According to evGW@r²SCAN, CdMgSeTe (space group P3m1, No. 156) has a theoretical direct band gap of 2.534 eV.

At the DFT (PBEsol) level, Zr2Ti2Si3GeTe4 (space group Cc) shows a calculated density of 6.581 g/cm3, a mean distance to the closest neighbouring atom of 2.700 Å, a lattice parameter a of 17.86 Å, a unit cell dimension b of 7.312 Å, a cell length c of 7.309 Å and a conventional unit-cell parameter β of 90.03 deg.

According to PBEsol+SOC, plutonium(III) chloride (space group P63/m, No. 176) has a largest atomic spin magnetic moment of 4.643 Bohr magnetons and a maximum absolute local orbital moment of 3.401 Bohr magnetons.

At the rVV10 level, GeSi7C2 (space group Cm) (remark: doubtful: it includes the strain energy of another functional's geometry) shows a formation energy of 0.25 eV atom⁻¹.

At the rMS-RPBEl level, Ni2CuTi5 (space group Imm2) shows a density of states within about 0.2 eV of the Fermi energy of 1.401 states/eV per atom.

According to DFT (PBEsol), Al4ScN5 (space group Immm, No. 71) (under biaxial strain of -3.6% in the (001) plane) has an optical absorption threshold at 10 per micron of 3.854 eV, a R(589 nm) of 20.90 %, a n(589 nm) of 2.682, an optical extinction coefficient at a wavelength of 589 nm of 0.065, a n(193 nm) of 2.844 and an optical extinction coefficient at a wavelength of 193 nm of 0.715. In experiments on Al0.8Sc0.2N (wurtzite, P63mc), the refractive index is 2.124 (film, at 1550 nm, in the basal plane, prism coupling).

According to r²SCAN-L, AuPd3Cr (space group C2/c, No. 15) (without spin polarization) (remark: doubtful: it includes the strain energy of another functional's geometry) has a total energy with respect to the ferromagnetically initialized calculation of 1008 meV per Cr atom.

At the GLLB-SC level, wurtzite zinc monoselenide (space group P63mc, No. 186) (+3% [11-20] uniaxial strain) shows a theoretical direct band gap of 2.102 eV. Measurements on unstrained ZnSe (wurtzite, P63mc) find a band gap of 2.8 eV.

According to WC, Sn2SrRb2S4 (space group C2/m, No. 12) (under biaxial strain of +1% in the (001) plane) has an electron band mass of 0.42 m_0.

At the DFT (r2SCAN) level, Ga2Hf6C (space group P4/mmm, No. 123) shows a formation energy of -0.43 eV atom⁻¹.

According to vdW-DF-cx, MoCr2S2Se4 (space group P3m1, No. 156) has a theoretical band gap Eg of 0.53 eV.

At the MACE-MPA-0 (machine-learned potential) level, Ni8N (space group Fm-3m, No. 225) (remark: without LO-TO splitting) shows a highest-frequency Γ mode without LO–TO splitting of 574 cm^-1.